First-principles data

Compound & Symmetry & experimental value & Functional & Remark & Result \\
\hline
IrPTe & Pbca, no. 61 & - & r2SCAN & - & lattice thermal conductivity along a at 300 K by the Boltzmann equation in r2SCAN 27.45 W/(m K); lattice thermal conductivity along b at 300 K by the Boltzmann equation in r2SCAN 29.70 W/(m K); lattice thermal conductivity along c at 300 K by the Boltzmann equation in r2SCAN 16.97 W/(m K); free path beyond which half of the heat is carried at 300 K by the Boltzmann equation in r2SCAN 119.7 nm; mean lattice thermal conductivity with one isotope of each element at 300 K by the Boltzmann equation in r2SCAN 26.58 W/(m K); share of the heat-carrying phonons' scattering that is by four-phonon collisions at 300 K by the Boltzmann equation in r2SCAN 5.0 % \\
WAl₆O₁₂ & P1, no. 1 & - & r2SCAN & - & lattice thermal conductivity along a at 300 K by the Boltzmann equation in r2SCAN 9.83 W/(m K); lattice thermal conductivity along b at 300 K by the Boltzmann equation in r2SCAN 9.54 W/(m K); lattice thermal conductivity along c at 300 K by the Boltzmann equation in r2SCAN 8.44 W/(m K); free path beyond which half of the heat is carried at 300 K by the Boltzmann equation in r2SCAN 87.1 nm; mean lattice thermal conductivity with one isotope of each element at 300 K by the Boltzmann equation in r2SCAN 8.99 W/(m K); share of the heat-carrying phonons' scattering that is by four-phonon collisions at 300 K by the Boltzmann equation in r2SCAN 2.9 % \\
alpha-molybdenum(IV) telluride & - & thermal conductivity 19 W/(m K) (single crystal, in the basal plane, 300 K, beam-offset TDTR), thermal conductivity 2.5 W/(m K) (single crystal, along c, 300 K, TDTR) & r2SCAN+D4 & - & lattice thermal conductivity along a at 300 K by the Boltzmann equation in r2SCAN 26.61 W/(m K); lattice thermal conductivity along b at 300 K by the Boltzmann equation in r2SCAN 26.61 W/(m K); lattice thermal conductivity along c at 300 K by the Boltzmann equation in r2SCAN 2.01 W/(m K); share of the heat-carrying phonons' scattering that is by four-phonon collisions at 300 K by the Boltzmann equation in r2SCAN 2.9 %; free path beyond which half of the heat is carried at 300 K by the Boltzmann equation in r2SCAN 102.4 nm; mean lattice thermal conductivity with one isotope of each element at 300 K by the Boltzmann equation in r2SCAN 19.66 W/(m K) \\
ordered Ga₀.₂₅Al₀.₇₅As & P3m1, no. 156 & - & r2SCAN & - & lattice thermal conductivity along a at 300 K by the Boltzmann equation in r2SCAN 53.19 W/(m K); lattice thermal conductivity along b at 300 K by the Boltzmann equation in r2SCAN 53.19 W/(m K); lattice thermal conductivity along c at 300 K by the Boltzmann equation in r2SCAN 35.69 W/(m K); free path beyond which half of the heat is carried at 300 K by the Boltzmann equation in r2SCAN 236.2 nm; mean lattice thermal conductivity with one isotope of each element at 300 K by the Boltzmann equation in r2SCAN 47.84 W/(m K); share of the heat-carrying phonons' scattering that is by four-phonon collisions at 300 K by the Boltzmann equation in r2SCAN 11.0 % \\
Hf₂La₂O₅S₂ & I4/mmm, no. 139 & - & r2SCAN & - & lattice thermal conductivity along a at 300 K by the Boltzmann equation in r2SCAN 11.90 W/(m K); lattice thermal conductivity along b at 300 K by the Boltzmann equation in r2SCAN 11.90 W/(m K); lattice thermal conductivity along c at 300 K by the Boltzmann equation in r2SCAN 4.86 W/(m K); free path beyond which half of the heat is carried at 300 K by the Boltzmann equation in r2SCAN 61.2 nm; mean lattice thermal conductivity with one isotope of each element at 300 K by the Boltzmann equation in r2SCAN 9.58 W/(m K); share of the heat-carrying phonons' scattering that is by four-phonon collisions at 300 K by the Boltzmann equation in r2SCAN 5.6 % \\
CaHfB₂O₆ & R3̄, no. 148 & - & r2SCAN & - & lattice thermal conductivity along a at 300 K by the Boltzmann equation in r2SCAN 7.77 W/(m K); lattice thermal conductivity along b at 300 K by the Boltzmann equation in r2SCAN 7.77 W/(m K); lattice thermal conductivity along c at 300 K by the Boltzmann equation in r2SCAN 4.69 W/(m K); free path beyond which half of the heat is carried at 300 K by the Boltzmann equation in r2SCAN 41.5 nm; mean lattice thermal conductivity with one isotope of each element at 300 K by the Boltzmann equation in r2SCAN 6.86 W/(m K); share of the heat-carrying phonons' scattering that is by four-phonon collisions at 300 K by the Boltzmann equation in r2SCAN 4.1 % \\
Al₂CdSiN₄ & Cmc2₁, no. 36 & - & r2SCAN+rVV10 & - & lattice thermal conductivity along a at 300 K by the Boltzmann equation in r2SCAN 51.02 W/(m K); lattice thermal conductivity along b at 300 K by the Boltzmann equation in r2SCAN 49.25 W/(m K); lattice thermal conductivity along c at 300 K by the Boltzmann equation in r2SCAN 64.70 W/(m K); free path beyond which half of the heat is carried at 300 K by the Boltzmann equation in r2SCAN 599.4 nm; mean lattice thermal conductivity with one isotope of each element at 300 K by the Boltzmann equation in r2SCAN 57.17 W/(m K); share of the heat-carrying phonons' scattering that is by four-phonon collisions at 300 K by the Boltzmann equation in r2SCAN 3.3 % \\
vysotskite (palladium monosulfide) & - & - & r2SCAN & - & lattice thermal conductivity along a at 300 K by the Boltzmann equation in r2SCAN 23.61 W/(m K); lattice thermal conductivity along b at 300 K by the Boltzmann equation in r2SCAN 23.61 W/(m K); lattice thermal conductivity along c at 300 K by the Boltzmann equation in r2SCAN 18.15 W/(m K); free path beyond which half of the heat is carried at 300 K by the Boltzmann equation in r2SCAN 151.0 nm; mean lattice thermal conductivity with one isotope of each element at 300 K by the Boltzmann equation in r2SCAN 23.87 W/(m K); share of the heat-carrying phonons' scattering that is by four-phonon collisions at 300 K by the Boltzmann equation in r2SCAN 14.0 % \\
ZnSb2 & I41/amd & - & r2SCAN & without scattering by electrons; metallic, and in good metals electrons carry most of the heat; the lattice part leaves out scattering by electrons, so may be too high & lattice thermal conductivity along a at 300 K by the Boltzmann equation in r2SCAN 15.53 W/(m K); lattice thermal conductivity along b at 300 K by the Boltzmann equation in r2SCAN 15.53 W/(m K); lattice thermal conductivity along c at 300 K by the Boltzmann equation in r2SCAN 9.62 W/(m K); mean lattice thermal conductivity with one isotope of each element at 300 K by the Boltzmann equation in r2SCAN 13.82 W/(m K); lattice thermal conductivity in its best direction at 300 K by the Boltzmann equation in r2SCAN 15.53 W/(m K) \\
corundum-type indium sulphide & - & - & r2SCAN & - & lattice thermal conductivity along a at 300 K by the Boltzmann equation in r2SCAN 3.50 W/(m K); lattice thermal conductivity along b at 300 K by the Boltzmann equation in r2SCAN 3.50 W/(m K); lattice thermal conductivity along c at 300 K by the Boltzmann equation in r2SCAN 4.45 W/(m K); free path beyond which half of the heat is carried at 300 K by the Boltzmann equation in r2SCAN 62.8 nm; mean lattice thermal conductivity with one isotope of each element at 300 K by the Boltzmann equation in r2SCAN 3.82 W/(m K); share of the heat-carrying phonons' scattering that is by four-phonon collisions at 300 K by the Boltzmann equation in r2SCAN 7.4 % \\
gallium orthotantalate & Pnc2, no. 30 & - & r2SCAN & - & lattice thermal conductivity along a at 300 K by the Boltzmann equation in r2SCAN 7.45 W/(m K); lattice thermal conductivity along b at 300 K by the Boltzmann equation in r2SCAN 7.59 W/(m K); lattice thermal conductivity along c at 300 K by the Boltzmann equation in r2SCAN 5.06 W/(m K); free path beyond which half of the heat is carried at 300 K by the Boltzmann equation in r2SCAN 40.4 nm; mean lattice thermal conductivity with one isotope of each element at 300 K by the Boltzmann equation in r2SCAN 6.72 W/(m K); share of the heat-carrying phonons' scattering that is by four-phonon collisions at 300 K by the Boltzmann equation in r2SCAN 5.0 % \\
SrCa2O3 & P-3m1 & - & r2SCAN & - & lattice thermal conductivity along a at 300 K by the Boltzmann equation in r2SCAN 9.52 W/(m K); lattice thermal conductivity along b at 300 K by the Boltzmann equation in r2SCAN 9.52 W/(m K); lattice thermal conductivity along c at 300 K by the Boltzmann equation in r2SCAN 8.27 W/(m K); free path beyond which half of the heat is carried at 300 K by the Boltzmann equation in r2SCAN 31.7 nm; mean lattice thermal conductivity with one isotope of each element at 300 K by the Boltzmann equation in r2SCAN 9.19 W/(m K); share of the heat-carrying phonons' scattering that is by four-phonon collisions at 300 K by the Boltzmann equation in r2SCAN 6.5 % \\
Ga₂AuLiTe₄ & I4̄, no. 82 & - & r2SCAN+rVV10 & - & lattice thermal conductivity along a at 300 K by the Boltzmann equation in r2SCAN 0.72 W/(m K); lattice thermal conductivity along b at 300 K by the Boltzmann equation in r2SCAN 0.72 W/(m K); lattice thermal conductivity along c at 300 K by the Boltzmann equation in r2SCAN 0.57 W/(m K); free path beyond which half of the heat is carried at 300 K by the Boltzmann equation in r2SCAN 6.6 nm; mean lattice thermal conductivity with one isotope of each element at 300 K by the Boltzmann equation in r2SCAN 0.67 W/(m K); share of the heat-carrying phonons' scattering that is by four-phonon collisions at 300 K by the Boltzmann equation in r2SCAN 30.1 % \\
magnesium cobaltite & P2/m, no. 10 & - & r2SCAN & - & lattice thermal conductivity along a at 300 K by the Boltzmann equation in r2SCAN 34.96 W/(m K); lattice thermal conductivity along b at 300 K by the Boltzmann equation in r2SCAN 47.10 W/(m K); lattice thermal conductivity along c at 300 K by the Boltzmann equation in r2SCAN 15.33 W/(m K); free path beyond which half of the heat is carried at 300 K by the Boltzmann equation in r2SCAN 37.7 nm; mean lattice thermal conductivity with one isotope of each element at 300 K by the Boltzmann equation in r2SCAN 32.11 W/(m K); share of the heat-carrying phonons' scattering that is by four-phonon collisions at 300 K by the Boltzmann equation in r2SCAN 4.2 % \\
BeAg₂SiS₄ & I4̄, no. 82 & - & r2SCAN & - & lattice thermal conductivity along a at 300 K by the Boltzmann equation in r2SCAN 1.48 W/(m K); lattice thermal conductivity along b at 300 K by the Boltzmann equation in r2SCAN 1.48 W/(m K); lattice thermal conductivity along c at 300 K by the Boltzmann equation in r2SCAN 1.20 W/(m K); free path beyond which half of the heat is carried at 300 K by the Boltzmann equation in r2SCAN 8.1 nm; mean lattice thermal conductivity with one isotope of each element at 300 K by the Boltzmann equation in r2SCAN 1.40 W/(m K); share of the heat-carrying phonons' scattering that is by four-phonon collisions at 300 K by the Boltzmann equation in r2SCAN 30.4 % \\
CsInTeO₃BrCl & P2₁/c, no. 14 & - & r2SCAN & - & lattice thermal conductivity along a at 300 K by the Boltzmann equation in r2SCAN 0.25 W/(m K); lattice thermal conductivity along b at 300 K by the Boltzmann equation in r2SCAN 0.37 W/(m K); lattice thermal conductivity along c at 300 K by the Boltzmann equation in r2SCAN 0.41 W/(m K); free path beyond which half of the heat is carried at 300 K by the Boltzmann equation in r2SCAN 3.5 nm; mean lattice thermal conductivity with one isotope of each element at 300 K by the Boltzmann equation in r2SCAN 0.33 W/(m K); share of the heat-carrying phonons' scattering that is by four-phonon collisions at 300 K by the Boltzmann equation in r2SCAN 23.7 % \\